Computed values

hybrid DFT (HSE06) run on Ir3Rh3Pt(0001) surface (space group #148), 8.8 Å thick film finished: calculated bandgap energy = 0.0 eV
HISS run on IrCo(001) surface (space group #141), 9.3 Å thick film finished: calculated bandgap energy = 0.0 eV
hybrid DFT (HSE06) run on LuZnSn2 (space group P4/nmm) finished: calculated bandgap energy = 0.0 eV
hybrid DFT (HSE06) run on Ir7Al (space group #71) finished: calculated bandgap energy = 0.0 eV
HSEsol run on MoZn3(0001) surface (space group #194), 11.1 Å thick film finished: calculated bandgap energy = 0.0 eV
hybrid DFT (HSE06) run on Sc6PAs5 (space group C2/m) finished: calculated bandgap energy = 0.0 eV
r2SCAN+D3(BJ) run on CaIn2Bi2(10-10) surface (space group #194), 8.0 Å thick film finished: calculated bandgap energy = 0.0 eV
hybrid DFT (HSE06) run on MgHg3SeTe3 (space group P1) finished: calculated bandgap energy = 0.4 eV
hybrid DFT (HSE06) run on TiPdZn2 (space group #216) finished: calculated bandgap energy = 0.0 eV
hybrid DFT (HSE06) run on Cr2WS2Se4 (space group Cm) (remark: doubtful: a missing or small moment may come from starting with too little spin, or none) finished: calculated bandgap energy = 1.0 eV
hybrid DFT (HSE06) run on ScPdAuZn(110) surface (space group #216), 6.8 Å thick film finished: calculated bandgap energy = 0.0 eV
hybrid DFT (HSE06) run on Nb5In(101) surface (space group #123), 9.6 Å thick film finished: calculated bandgap energy = 0.0 eV
DFT (PBEsol) run on Pd5Au4Ag2(100) surface (space group #2), 4.8 Å thick film finished: calculated bandgap energy = 0.0 eV
DFT (PBEsol) run on LiBi3O4At2(110) surface (space group #38), 7.9 Å thick film finished: calculated bandgap energy = 1.1 eV
PBEsol0 run on Cs2OsO4 (space group #121) finished: calculated bandgap energy = 3.4 eV
r2SCAN+SOC run on TaIr2Cu(100) surface (space group #139), 5.9 Å thick film finished: calculated bandgap energy = 0.0 eV
HISS run on Au4Cu4In(100) surface (space group #87), 8.0 Å thick film finished: calculated bandgap energy = 0.0 eV
DFT (r2SCAN) run on Rb2VF2Cl4 (space group #12) finished: calculated bandgap energy = 1.1 eV
HSE12s run on Fe2GeO5(010) surface (space group #63), 9.8 Å thick film (remark: doubtful) finished: calculated bandgap energy = 2.6 eV
HSE03 run on ZrTaSi(001) surface (space group #139), 21.9 Å thick film finished: calculated bandgap energy = 0.0 eV
HSE12s run on CuCdGaS3(010) surface (space group #8), 5.7 Å thick film finished: calculated bandgap energy = 2.5 eV
HSE12s run on PtSe2 (space group #166), two-dimensional crystal, 2L finished: calculated bandgap energy = 1.4 eV; vs experimental value: PtSe2 (P-3m1): band gap 1.1 eV (film, 2 layers, 77 K, scanning tunnelling spectroscopy)
HSEsol run on AgCu9(101) surface (space group #123), 5.1 Å thick film finished: calculated bandgap energy = 0.0 eV
v2-sregTM run on TiW8(110) surface (space group #139), 13.4 Å thick film finished: calculated bandgap energy = 0.0 eV
DFT (PBEsol) run on Y9Al3SO2 (space group #164) finished: calculated bandgap energy = 0.0 eV
DFT (PBEsol) run on Zn6S5Se(10-10) surface (space group #157), 5.7 Å thick film finished: calculated bandgap energy = 2.7 eV
hybrid DFT (HSE06) run on Zr3NbGa2C2(11-20) surface (space group #156), 8.1 Å thick film finished: calculated bandgap energy = 0.0 eV
r2SCAN+SOC run on Sc4Au3In(11-20) surface (space group #166), 12.0 Å thick film finished: calculated bandgap energy = 0.0 eV
MS-PBEl run on Co2Se3(0001) surface (space group #167), 5.2 Å thick film finished: calculated bandgap energy = 0.0 eV
DFT (r2SCAN) run on TiHg, (101)-oriented film, about 14 Å thick, with cadmium in place of the outermost mercury finished: calculated bandgap energy = 0.0 eV
hybrid DFT (HSE06) run on Al4AsPSb2 (space group #5) finished: calculated bandgap energy = 1.8 eV
hybrid DFT (HSE06) run on TaTiP2 (space group #7) finished: calculated bandgap energy = 0.0 eV